Computed values

Calculations on alpha-WB [#141] with PBEsol yield a density of states within about 0.2 eV of the Fermi energy of 0.300 states/eV per atom.
Calculations on ordered Hf0.5Ti0.5O2 [#47] with PBEsol (remark: doubtful) yield a CBM effective mass of 0.94 m0.
As measured, unstrained Sb2Se3 (Pnma) has a volume of 26.92 Å³/atom (diffraction). Calculations on Sb2Se3 [#62] (-0.75% biaxial strain in the (100) plane) with PET-OMat-S+D3(BJ) (machine-learned potential) yield a mean atomic volume of 26.2 A^3/atom.
With MACE-MPA-0 (machine-learned potential), we obtain for ordered Hf0.75Zr0.25O2 [#25] a mean atomic volume of 11.4 A^3/atom.
Calculations on Ga2AlN3 [P3m1] (+1.6% uniaxial strain along [0001]) with PBEsol yield an ε_s of 9.8.
Calculations on TiPt3Si3Ge [#6] (-2% uniaxial strain along [010]) with PBEsol yield a density of states within about 0.2 eV of the Fermi energy of 0.577 states/eV per atom.
With r2SCAN+D3(BJ)-ATM, we obtain for InAl2BSb4 [R3m] a formation energy of 0.08 eV atom⁻¹.
With PBEsol, we obtain for W2Ta [#139] a ρ of 18.69 g/cc, a nearest-neighbor distance averaged over all atoms of 2.744 angstrom, a unit-cell parameter a of 3.184 angstrom, a unit cell dimension c of 9.618 angstrom and a Ta-site bond length averaged over the 8 nearest neighbours of 2.784 angstrom.
With r²SCAN, we obtain for LaCrTeO6 [#162] a formation energy of -2.12 eV atom⁻¹.
In the lab, Sb (Pm-3m) shows a volume of 31.55 Å³/atom (diffraction). Calculations on Sb [#221] (started as R-3m) with vdW-DF yield a mean atomic volume of 32.3 A^3/atom.
Calculations on Y4Ti3SnO14 [#166] (+1.5% shear strain between [1-100] and [11-20]) with r²SCAN (remark: doubtful) yield a CBM effective mass of 1.65 m0.
With PBEsol, we obtain for ordered Mg0.5Zn0.5Se [#156] (+0.8% biaxial strain in the (0001) plane) a calculated lowest direct bandgap of 1.545 eV.
Calculations on AgO2 [#227] with WC (remark: doubtful) yield a density of states within about 0.4 eV of the Fermi energy of 1.096 states/eV per atom.
Calculations on Na2BaMgP2O8 [P-3] (-1.5% biaxial strain in the (0001) plane) with PBE yield a strain energy E_s of 3.769 meV/atom and a mean biaxial stress (tension positive) of -3.011 GPa.
With PBEsol, we obtain for LaCoPtSi2 [I-4m2] (on the lattice of LaCoCuSi2) a density of states within about 0.2 eV of the Fermi energy of 0.554 states/eV per atom, a spin polarization ratio near the Fermi energy of 8.30 % and a maximum site-projected spin moment of 0.846 μB.
With PBEsol, we obtain for PbGe3O8 [#71] (on the lattice of PbSi3O8) a nearest-neighbor distance averaged over all atoms of 1.846 angstrom and an average distance from the Ge site to its first coordination shell of 1.840 angstrom.
With PBE, we obtain for Cu2ZnHfS4 [#82] (+2% uniaxial strain along [110], other dimensions held) (remark: doubtful) a directionally averaged hole effective mass (harmonic mean) of 0.810 m0.
Calculations on MnFe2 [#65] (+0.5% biaxial strain in the (001) plane) with PBE yield a density of states within about 0.2 eV of the Fermi energy of 1.128 states/eV per atom, a spin polarization ratio near the Fermi energy of 49.71 %, a maximum site-projected spin moment of 2.274 μB, a strain energy E_s of 0.687 meV/atom and a mean biaxial stress (tension positive) of 1.993 GPa.
Calculations on PdPtGeSi [Pm] with PBEsol yield a density of states within about 0.2 eV of the Fermi energy of 0.278 states/eV per atom.
Calculations on lambda-MnO2 (spins ferromagnetic) with WC yield a net spin moment of 1.00 μ_B/atom.
Calculations on In2NP [#160] with r²SCAN yield a density of states within about 0.2 eV of the Fermi energy of 0.100 states/eV per atom.
Calculations on Zn2GaAl3O8 [Cm] with r²SCAN yield a calculated lowest direct bandgap of 2.752 eV.
With PBE, we obtain for CoAg3Cu2 [#99] (at 3 GPa) a unit-cell parameter a of 2.783 angstrom, a unit cell dimension c of 11.14 angstrom, a ρ of 9.803 g/cc, a nearest-neighbor distance averaged over all atoms of 2.613 angstrom, a minimum distance from Co to its nearest neighbors of 2.477 angstrom and a maximum distance from Co to its first-shell neighbors of 3.041 angstrom.
Calculations on TiSiGe [#12] with WC yield a density of states within about 0.4 eV of the Fermi energy of 0.333 states/eV per atom.
Calculations on CsScCl4 [P42/nmc] (-2% biaxial strain in the (001) plane) with PBEsol (remark: doubtful) yield a CBM effective mass of 2.61 m0.
Calculations on ordered Cs0.5K0.5 [#221] (-1% biaxial strain in the (001) plane) with r²SCAN yield a lowest zone-center optical phonon frequency (negative if imaginary) of 53.12 cm-1.
Experiment gives In0.75Al0.25P (alloy, P63mc) a band gap of 2.05 eV (nanostructure, 300 K, cathodoluminescence). Calculations on ordered In0.75Al0.25P [#215] (-1.2% biaxial strain in the (001) plane) with GW (G0W0 from PBEsol) yield a calculated lowest direct bandgap of 1.773 eV.
With PBE, we obtain for BiSeCl [Pnma] (at 6 GPa) a lowest zone-center optical phonon frequency (negative if imaginary) of 31.76 cm-1, a mean high-frequency relative permittivity of 10.04 and a directionally averaged long-wavelength refractive index of 3.168.
With vdW-DF-cx, we obtain for CuAlAsCl [#160] (-1.2% biaxial strain in the (0001) plane) a CBM effective mass of 0.21 m0.
With optB88-vdW, we obtain for CsGeClI2 [#25] a CBM effective mass of 0.16 m0.
Calculations on a 2D sheet of AlCl3 with PBEsol (remark: without LO-TO splitting) yield a maximum zone-center phonon frequency (no LO-TO splitting) of 490 cm-1.
Calculations on ordered W0.75Mo0.25O3 [#107] with HSE06@PBE yield a calculated energy gap of 1.99 eV.